At the HSE06 hybrid DFT level, K2Na2TiTe4 in C222 (+2% biaxial strain in the (100) plane, other dimensions held) (remark: without LO-TO splitting) shows a highest phonon wavenumber at q = 0 (without LO–TO splitting) of 292 cm⁻¹.
According to r2SCAN meta-GGA, MnCo3 in R-3m (remark: without LO-TO splitting) has a highest phonon wavenumber at q = 0 (without LO–TO splitting) of 297 cm⁻¹.
At the HSE06 hybrid DFT level, L12 Mn3Ge in Pm-3m (+2% biaxial strain in the (001) plane) (remark: doubtful; without LO-TO splitting) shows a highest phonon wavenumber at q = 0 (without LO–TO splitting) of 224 cm⁻¹.
At the r2SCAN+D3(BJ) level, Ga2IBr in C2/m (remark: without LO-TO splitting) shows a highest phonon wavenumber at q = 0 (without LO–TO splitting) of 328 cm⁻¹.
Experimentally, unstrained CuGaSe2 (chalcopyrite, I-42d) has a highest zone-centre phonon of 273 cm⁻¹ (single crystal, E mode, Raman). At the DFT-LDA level, chalcopyrite CuGaSe2 in I-42d ([100] axis strained uniaxially by +1.6%) (remark: without LO-TO splitting) shows a highest phonon wavenumber at q = 0 (without LO–TO splitting) of 250 cm⁻¹.
In the lab, unstrained SiO2 (rutile (stishovite), P42/mnm) shows a highest zone-centre phonon of 967 cm⁻¹ (Raman scattering). According to Tersoff (force field), SiO2 in C2 (biaxially strained by -2.4% in the (010) plane) (remark: without LO-TO splitting) has a highest phonon wavenumber at q = 0 (without LO–TO splitting) of 1268 cm⁻¹.
At the GGA-PBEsol level, CaLaCuGa in F-43m (remark: without LO-TO splitting) shows a highest phonon wavenumber at q = 0 (without LO–TO splitting) of 179 cm⁻¹.
According to r2SCAN meta-GGA, Pd2Ga3 in P-3m1 (same cell size and shape as Pd2Al3) (remark: without LO-TO splitting) has a highest phonon wavenumber at q = 0 (without LO–TO splitting) of 228 cm⁻¹.